PET-MAD-S 1.6 (machine-learned potential) predicts that InGa4P2Bi3 (space group Imm2) has an atomic volume of 27.7 Å³ per atom. PET-MAD-S 1.6 (machine-learned potential) predicts that Ag2GaBSe4 (space group Ama2) (remark: doubtful: it relaxed to a cell whose proportions differ from the given one's by over 8%) has a formation enthalpy of -0.30 eV per atom. In experiments on NpCuPO (P4/nmm), the volume is 14.57 Å³/atom (100 K, diffraction). PET-OMat-S (machine-learned potential) gives NpCuPO (space group P4/nmm) an atomic volume of 14.5 Å³ per atom. LDA predicts that C18H12N4 (space group P-1) has a theoretical VBM–CBM gap of 1.47 eV. HSE06+D3 predicts that C8H4As2 (space group P2_1/c) has a mean distance between the As site and its first-shell neighbors of 1.663 Å. When unstrained Sr2TiO4 (I4/mmm) is measured, the electronic permittivity is 4.5 (powder, infrared reflectivity fit). PBEsol gives Ruddlesden-Popper distrontium titanate (+1.5% biaxial strain in the (001) plane) a frequency of the lowest Γ-point optical mode (negative values denote imaginary frequencies) of 60.77 cm-1, an average high-frequency dielectric constant of 5.026, a n_avg (long-wavelength limit, mean over directions) of 2.242 and a double refraction (n_e − n_o) of -0.053. HSE06 gives YNiSi (space group I41md) a formation enthalpy of -0.86 eV per atom. r2SCAN predicts that CuAuIn (space group Imma) has a crystallographic density D_x of 10.84 g/cm3, an average nearest-neighbour interatomic distance of 2.671 Å, a unit-cell parameter a of 5.569 Å, a b-axis length of 6.820 Å, a unit cell dimension c of 6.054 Å and an average distance from the Cu site to its 10 nearest neighbors of 2.694 Å.